Computed values

## InNi$_3$ in Pm$\bar{3}$m, shear strain of +1.5% between the [001] and [110] directions
optB86b-vdW results
electronic density of states near the Fermi level (within about 0.2 eV): 1.040 states/eV per atom
avg. Fermi velocity v$_F$: 2.306 10⁵ m/s
spin polarization P close to the Fermi level: -48.12 %
largest local spin magnetic moment μ$_{spin}$: 0.251 μ_B
energy difference ΔE with respect to the unstrained lattice: 0.878 meV/atom
shearing stress (τ): 1.462 GPa

## NbZrSi$_2$ in P$\bar{6}$m2, under 5 GPa
DFT (LDA) results
electronic density of states near the Fermi level (within about 0.2 eV): 0.464 states/eV per atom
avg. Fermi velocity v$_F$: 5.525 10⁵ m/s

## Ni$_4$MoHf$_5$ in P4/mmm, same cell size and shape as Hf$_5$MoRu$_4$
DFT-PBEsol results
electronic density of states near the Fermi level (within about 0.2 eV): 0.972 states/eV per atom
G$_H$: 43.71 GPa
Young's modulus (Voigt–Reuss–Hill average): 118.2 GPa
C$_{11}$: 198.3 GPa
C$_{12}$: 110.2 GPa
C$_{13}$: 100.2 GPa

## Cu$_2$Cr in I4/mmm
DFT-HSE06 results
remark: not the ground state; doubtful
electronic density of states near the Fermi level (within about 0.2 eV): 0.522 states/eV per atom
avg. Fermi velocity v$_F$: 4.527 10⁵ m/s

## Sc4Co3 in R-3m, on the lattice of Sc4Ir3
DFT-r2SCAN results
electronic density of states near the Fermi level (within about 0.2 eV): 0.734 states/eV per atom
G$_H$: 29.59 GPa
Young's modulus (Voigt–Reuss–Hill average): 76.51 GPa
C$_{11}$: 104.7 GPa
C$_{12}$: 40.31 GPa
C$_{13}$: 48.63 GPa

## GaAlNBi in Pmn2$_1$, (010) biaxial strain, ε = +2.4%
r2SCAN+D3(BJ) results
electronic density of states near the Fermi level (within about 0.2 eV): 0.298 states/eV per atom
mean in-plane normal stress in the tension-positive convention: 3.653 GPa

## Ca$_2$N$_2$Br in C2/c, (010) biaxial strain, ε = -0.5%
DFT (LDA) results
remark: doubtful: the average over energy may be far from the value at the Fermi level itself, and can even change the other way
electronic density of states near the Fermi level (within about 0.2 eV): 0.421 states/eV per atom

## Sn$_3$Te$_4$ in R$\bar{3}$m
LDA (VWN) results
electronic density of states near the Fermi level (within about 0.2 eV): 0.245 states/eV per atom

## Mn$_3$Ge in Pm$\bar{3}$m, ε_[001] = -3%, uniaxial
DFT-PBEsol results
electronic density of states near the Fermi level (within about 0.2 eV): 1.100 states/eV per atom
avg. Fermi velocity v$_F$: 1.931 10⁵ m/s
spin polarization P close to the Fermi level: 56.97 %
largest local spin magnetic moment μ$_{spin}$: 1.682 μ_B
magnetocrystalline anisotropy energy (MAE, easy axis positive): 0.071 meV/atom
magnetocrystalline anisotropy energy density (positive for an easy axis): 0.983 MJ/m³
experiment: unstrained Mn3Ge (D0_22, I4/mmm): magnetic anisotropy constant = 0.91 MJ/m³ (298 K); unstrained Mn3Ge (hexagonal, breathing kagome, P63/mmc): ordered moment = 2.2 μB (for Mn, 10 K, polarized neutron diffraction)

## Pt$_5$GeP in P4/mmm
WC results
electronic density of states near the Fermi level (within about 0.2 eV): 0.454 states/eV per atom

## CrS in P6$_3$/mmc
DFT-PBEsol results
remark: not the ground state
electronic density of states near the Fermi level (within about 0.2 eV): 0.731 states/eV per atom
avg. Fermi velocity v$_F$: 3.170 10⁵ m/s
spin polarization P close to the Fermi level: -0.66 %
largest local spin magnetic moment μ$_{spin}$: 2.290 μ_B
experiment: CrS (monoclinic, C2/c): ordered moment = 3.4 μB (for Cr, neutron diffraction)

## VMo$_2$Si$_2$ in P4/mbm, same cell size and shape as Ti$_2$VSi$_2$
DFT-PBEsol results
electronic density of states near the Fermi level (within about 0.2 eV): 0.883 states/eV per atom